Calculated properties

Within PET-MAD-S 1.6 (machine-learned potential), rhombohedral Sc5Al2N7 in R-3m, No. 166 is found to have a ΔHf of -1.96 eV/atom.
Within DFT (PBEsol), rhombohedral BaCdC2O6 in R-3m, No. 166 (in the unit cell of BaMgC2O6) is found to have a single-crystal elastic constant C33 of 144.0 GPa, a single-crystal elastic constant C44 of 13.69 GPa, a ν_VRH of 0.417, a longitudinal sound velocity vl (polycrystalline) of 5.654 km s⁻¹, a polycrystalline shear wave velocity of 2.138 km s⁻¹ and a Debye temperature ΘD from the average sound velocity of 315.4 K.
Within DFT-LDA, cubic Cs2ZrI6 (cesium zirconium iodide) in Fm-3m, No. 225 (-1.6% isotropic strain within the (001) plane) is found to have a theoretical energy gap of 1.34 eV.
rhombohedral SrGeO3 (strontium germanate) in R32, No. 155 was studied in GLLB-SC, where its theoretical energy gap equals 3.14 eV. Measurements on SrGeO3 (cubic perovskite, Pm-3m) find a band gap of 2.8 eV.
Within SevenNet-0 (machine-learned potential), cubic FeMo7 in Im-3m, No. 229 is found to have a mean atomic volume of 15.5 A^3/atom.
Within DFT (PBE), monoclinic ordered W0.25Mo0.75 in P2/m, No. 10 ((001) biaxial strain, ε∥ = +3%, ε⊥ = 0) is found to have a mean density of states in a window of roughly ±0.2 eV centred on EF of 0.592 states/eV per atom.
PbAl2TiO6 in P4/mmm was studied in r2SCAN meta-GGA, where its hole effective mass mh* harmonically averaged over directions equals 0.410 m_0.
beta-BiI in C2/m (+1% uniaxial strain along [100]) was studied in PBE+D3(BJ), where its theoretical min. direct gap equals 0.577 eV. Measurements on BiI (C2/m) find a band gap of 0.12 eV (at 316 K, by angle-resolved photoemission, on a single crystal).